Calculated properties

DFT-r2SCAN gives barium peroxide (space group Immm) a mean atomic volume of 18.3 Å3/atom. Experiment gives BaO2 (I4/mmm) a volume of 16.52 Å³/atom (diffraction).

MACE-MPA-0 (machine-learned potential) gives BeHgMgTe3 (space group Imm2) a mean atomic volume of 31.0 Å3/atom.

HSE03 gives C3 Ge1 Si4 (space group P-43m) (+0.8% biaxial strain in the (001) plane) a mean atomic volume of 12.8 Å3/atom.

DFT (LDA) predicts that B1 Ga1 P2 (space group P3m1) (-3% biaxial strain in the (0001) plane) has a mean atomic volume of 14.5 Å3/atom.

DFT-r2SCAN predicts that AlN (space group P42/mnm) has a mean atomic volume of 10.8 Å3/atom. Experiment gives AlN (P63mc) a volume of 10.43 Å³/atom (diffraction).

DFT-PBEsol predicts that Au4Cu2Ga (space group I4/mmm) has a mean atomic volume of 16.1 Å3/atom.

MS-PBEl predicts that Ca1 Pd2 Sr1 Zn1 (space group Imm2) has a mean atomic volume of 23.1 Å3/atom.

MACE-MPA-0 (machine-learned potential) gives In2 Mo1 O8 Se1 (space group Cmmm) a mean atomic volume of 12.7 Å3/atom.

optB88-vdW gives Fe2 Ni1 Sn1 (space group F-43m) a mean atomic volume of 13.6 Å3/atom.

DFT-r2SCAN gives Cu2MgSiSe2Te2 (space group Fmm2) a mean atomic volume of 24.7 Å3/atom.

PET-OMat-S (machine-learned potential) predicts that Al1 As2 Ga5 P4 (space group P3m1) (-2% uniaxial strain along [11-20]) has a mean atomic volume of 21.9 Å3/atom.

DFT-PBEsol predicts that Al2 B2 Ga1 N5 (space group Cm) has a mean atomic volume of 8.6 Å3/atom.

DFT-r2SCAN gives C4 Cr1 Mo2 Nb2 V3 (space group I4mm) a mean atomic volume of 11.6 Å3/atom.

HSE12s gives Ga5 In1 Sb7 Tl1 (space group R3m) a mean atomic volume of 30.8 Å3/atom.

DFT-PBEsol gives ordered Mg0.25Hg0.5Zn0.25Te (space group P3m1) a mean atomic volume of 32.5 Å3/atom.

PET-MAD-S 1.6 (machine-learned potential) predicts that Sr2Au4ZnAgAl4 (space group C2/m) (at 2 GPa) has a mean atomic volume of 20.3 Å3/atom.

r2SCAN+rVV10 predicts that Ni1 Si1 Ta1 (space group F-43m) (-2% biaxial strain in the (001) plane) has a mean atomic volume of 14.5 Å3/atom.

DFT-HSE06 gives CdAs2 (space group I4122) (-1.5% biaxial strain in the (110) plane) a mean atomic volume of 25.0 Å3/atom.

PET-OMat-S (machine-learned potential) gives Nb1 Ni1 Ru1 W1 (space group Pmmm) a mean atomic volume of 14.7 Å3/atom.

DFT-r2SCAN gives Br2 Cl4 Cs2 Hf1 (space group C2/m) (+3% biaxial strain in the (100) plane) a mean atomic volume of 34.5 Å3/atom.

DFT-HSE06 predicts that Au1 Cu1 Rh1 Y1 (space group Pmmm) has a mean atomic volume of 17.0 Å3/atom.

DFT-r2SCAN predicts that InB4NAs4 (space group R3m) has a mean atomic volume of 14.2 Å3/atom.

DFT-PBEsol gives Pb6 S1 Se5 (space group C2/m) (+1% biaxial strain in the (100) plane) a mean atomic volume of 28.2 Å3/atom.

DFT-r2SCAN predicts that SrMnSn (space group P4/nmm) (remark: not the ground state) has a mean atomic volume of 28.6 Å3/atom. Experiment gives it a volume of 27.89 Å³/atom (diffraction).